## O8 Sr1 Ta3 (Amm2)
r2SCAN results
transparency bandwidth above the lowest plasmon energy: 2.28 eV
energy width of the hyperbolic regime: 1.51 eV
CIELAB chroma C*_ab: 17
lightness index L*: 43
red–green coordinate a*: 12
CIELAB b*: 12

## CsNiO2 (C2/m), temperature: 300, mass of: Cs, mass: 23.0
Boltzmann equation in r2SCAN+U, with Cs's mass set to 23 results
remark: without scattering by spins
orientation-averaged phonon thermal conductivity at 300 K from the Boltzmann transport equation using r²SCAN+U and a modified mass for one element: 4.19 W m⁻¹ K⁻¹
maximum directional κ_lat at T = 300 K from the phonon BTE with r²SCAN+U force constants and an artificial mass for one element: 10.05 W m⁻¹ K⁻¹
smallest principal value of the lattice thermal conductivity tensor at 300 K from the Boltzmann transport equation with r²SCAN+U and a modified mass for one element: 1.11 W m⁻¹ K⁻¹
ratio of highest to lowest directional lattice thermal conductivity at 300 K from the Boltzmann transport equation with r2SCAN+U and a modified atomic mass for one element: 9.06
mean lattice thermal conductivity κ_l at 300 K with all elements monoisotopic and one assigned a different mass (Boltzmann transport, r2SCAN with a Hubbard U): 4.30 W m⁻¹ K⁻¹
a-axis phonon thermal conductivity κ_ph at T = 300 K (Boltzmann transport, r2SCAN with Hubbard U, one element's mass artificially changed): 1.40 W m⁻¹ K⁻¹

## Al1 N1 O1 Zn1 (Pca2_1)
HSE06 results
aa component of the lattice thermal conductivity tensor at 300 K (phonon Boltzmann equation, DFT-HSE06): 28.78 W m⁻¹ K⁻¹
lattice thermal conductivity κ_b at 300 K from HSE06 BTE calculations: 24.74 W m⁻¹ K⁻¹
c-axis κ_l at T = 300 K obtained by solving the BTE at the HSE06 level: 32.31 W m⁻¹ K⁻¹
phonon mean-free-path at a normalised accumulated thermal conductivity of 0.5 at 300 K (Peierls–Boltzmann equation, HSE06): 307.1 nm
direction-averaged LTC in the isotopically pure limit at 300 K (phonon BTE at the HSE06 level): 29.77 W m⁻¹ K⁻¹
relative weight of the four-phonon channel in the scattering of phonons that carry heat, from HSE06-based Boltzmann transport at 300 K: 4.6 %

## CaZnTaN3 (Cc)
r2SCAN, on the structure from HSE06 results
ε_∞ (r2SCAN): 5.59

## Ba1 Li3 Mg2 Sb4 Y1 (P2_1/m)
r2SCAN results
formation energy from the elements: -1.0 eV per atom

## Cu2ZnS6 (Pnnm), (103) surface
r2SCAN+rVV10 results
surface energy: 0.5 J m-2

## TiMo3N4 (P63mc)
HSE06 results
calculated electronic band gap: 0.0 eV

## B2 O1 Sc2 (R-3m), spin-orbit: if heavy
r2SCAN results
ρ(300 K) for 8 nm × 8 nm wire (r2SCAN, SOC-corrected where applicable): 31.7 uOhm cm

## C4 O1 Ti5 (I4/m), spin-orbit: if heavy
anisotropic Eliashberg theory in r2SCAN results
anisotropic Eliashberg T_c (r2SCAN, with any spin-orbit correction): 0.3 K

## Al2 Mg1 N4 Ti1 (Pmn2_1)
r2SCAN results
highest piezoelectric coupling k² for thickness-longitudinal vibration: 9.9 %
highest longitudinal piezoelectric charge constant: 11.1 pC/N
maximum longitudinal piezoelectric constant e_33: 1.67 C/m²
maximum effective transverse piezoelectric coefficient e31,f: 1.43 C/m²
highest longitudinal piezoelectric g constant: 87.2 mV m/N
highest thin-film figure of merit for energy harvesting (e31,f²/ε): 17.5 GPa

## C4 K3 S1 (P-3m1)
r2SCAN+rVV10 results
formation energy from the elements: -0.4 eV per atom

## (100)-oriented As2 Ca1 In4 Sb2 Sr1 surface (P2_1/m)
r2SCAN+rVV10 results
surface energy: 0.7 J m-2

## Br4 I4 In4 La1 Tl1 (I-4)
r2SCAN results
mean atomic volume: 38 Å³ per atom

## Ba1 Cu1 La1 Te3 (Pnma)
HSE06 results
formation energy from the elements: -1.5 eV per atom

## Fe1 Nb2 O12 Ti3 (Cmmm)
r2SCAN+U with the gap of HSE06, with independent particles results
k (film, λ = 248 nm): 1.45
real part of the film's complex refractive index at 248 nm: 2.56

## Ga1 H1 I1 P1 (P3m1)
HSE06+D3 results
mean atomic volume: 22 Å³ per atom

## SrWMoO7 (P21/c)
r2SCAN results
B_0: 30 GPa

## As1 Sc4 Se3 (R-3m)
r2SCAN results
density: 4.93 g/cm^3
energy relative to competing phases: 23 meV/atom
E_coh: 5.10 eV per atom
electronic DOS g(E_F): 0.47 per eV per atom

## Be1 S2 Zn1 (P-4m2), temperature: 300
Boltzmann equation in the hybrid HSE06 results
orientationally averaged κ_ph at T = 300 K from the BTE with HSE06 force constants: 27.92 W m⁻¹ K⁻¹
HSE06 lattice thermal conductivity along the least conductive direction at 300 K: 21.1 W m⁻¹ K⁻¹
lattice thermal conductivity anisotropy ratio κ_max/κ_min at 300 K (BTE, HSE06): 1.48
mean relative phonon linewidth at 300 K (BTE, HSE06): 0.61 %
ratio of coherences' conductivity κ_C to total lattice thermal conductivity at 300 K (Boltzmann equation, HSE06): 0.24 %

## Cd2SeS (P-4m2), temperature: 300
Boltzmann equation in r2SCAN results
direction-averaged lattice contribution to the thermal conductivity at 300 K from Boltzmann transport theory at the r2SCAN level: 8.97 W m⁻¹ K⁻¹
worst-direction phonon thermal conductivity k_ph at 300 K (Boltzmann transport, r2SCAN): 8.84 W m⁻¹ K⁻¹
highest-to-lowest directional ratio of lattice thermal conductivity κ_l at 300 K obtained by solving the BTE with r2SCAN force constants: 1.02
mean relative phonon linewidth at 300 K (r2SCAN): 2.3 %
wave-like tunneling fraction of the lattice thermal conductivity at 300 K from the Boltzmann transport equation with r2SCAN: 0.62 %

## Br8 Er1 Rb5 (C2/m)
r2SCAN+rVV10 results
mean atomic volume: 41 Å³ per atom

## Al6 Ca3 Mg1 O12 (R3m)
r2SCAN results
orientationally averaged coefficient of linear thermal expansion α_L at 300 K from fully quasiharmonic r²SCAN calculations: 3.7 ×10⁻⁶ K⁻¹
r²SCAN fraction of the positive part of CTE(300 K) compensated by modes with γ_i < 0: 22 %

## Be3 S2 Te1 (Cmc2_1)
a fit to the RPA's screening (on r2SCAN's bands) results
range-separation parameter μ: 1.29 Å⁻¹

## Ca1 Mo1 O4 (I4_1/amd)
HSE06 results
calculated min. direct gap: 5.43 eV
calculated band gap with SOC: 5.43 eV
density: 3.69 g/cm^3
energy relative to competing phases: 18 meV/atom
experiment: Ca1 Mo1 O4 (I41/a): band gap = 4.76 eV (single crystal, optical absorption edge), band gap = 3.87 eV (powder, optical band gap); Ca1 Mo1 O4 (powellite, I41/a): density = 4.246 g/cm³ (single crystal)